First-principles data

With HSE06, we obtain for AlPbO3 (P-31m) a calculated smallest direct gap of 1.215 eV.
With LC-ωPBE, we obtain for HfSn2O6 (P-31m) (-1.2% uniaxial strain along [0001]) a calculated smallest direct gap of 10.61 eV, an energy relative to the unstrained cell of 0.923 meV/atom and a uniaxial stress, positive in tension of -2.036 GPa.
With HSE06+D3, we obtain for gamma-gallium monoselenide (R3m) (+2% uniaxial strain along [1-100]) a calculated smallest direct gap of 1.679 eV, an energy relative to the unstrained cell of 2.167 meV/atom and a uniaxial stress, positive in tension of 1.776 GPa. In experiments on unstrained GaSe (R3m), the band gap is 2.1 eV (Photoluminescence).
With DSH, we obtain for GaSCl (R3m) (on the lattice of AlSCl) a calculated smallest direct gap of 5.039 eV.
Calculations on CuAl3P2Se2 (P-4m2) with HSE06 yield a calculated smallest direct gap of 1.925 eV and a hole mass (harmonic mean over directions) of 0.527 m_e.
With rev-vdW-DF2, we obtain for HfZrS2Se2 (Cm) (+3% uniaxial strain along [010], other dimensions held) a calculated smallest direct gap of 0.648 eV.
With HSEsol, we obtain for SnGeSi3 (R3m) a calculated smallest direct gap of 0.362 eV.
With mBEEF, we obtain for Sr2Ca4TeSe5 (C2) (+2.25% shear strain between [100] and [010]) a calculated smallest direct gap of 3.215 eV.
With r2SCAN, we obtain for Au4Sn2Se3STe2 (P1) a calculated smallest direct gap of 1.008 eV.
Calculations on BaCu2TiS3Se (P1) with r2SCAN+D3(BJ)-ATM yield a calculated smallest direct gap of 1.054 eV.
With vdW-DF3-opt1, we obtain for gallium monoarsenide (GaAs) a calculated smallest direct gap of 0.360 eV. Experiment gives it a band gap of 1.42 eV (sphalerite, 298 K).
With r2SCAN+rVV10, we obtain for B5N2P2As (I-4m2) (at 7.5 GPa) a calculated smallest direct gap of 0.358 eV.
Calculations on KSnClI2 (P2_1/m) with DD-RSH-CAM yield a calculated smallest direct gap of 3.577 eV.
Calculations on SrMg3S4 (P4/mmm) with revTPSS yield a calculated smallest direct gap of 2.522 eV.
Calculations on BaNb2O6 (C2/m) (-0.8% uniaxial strain along [001]) with HSE06 yield a calculated smallest direct gap of 5.197 eV, an energy relative to the unstrained cell of 0.400 meV/atom and a uniaxial stress, positive in tension of -1.026 GPa. Experiment gives unstrained BaNb2O6 (C2221) a band gap of 3.84 eV (powder, diffuse reflectance).
Calculations on SnSTe (I212121) (-3% uniaxial strain along [100]) with DD-RSH-CAM+SOC yield a calculated smallest direct gap of 2.079 eV.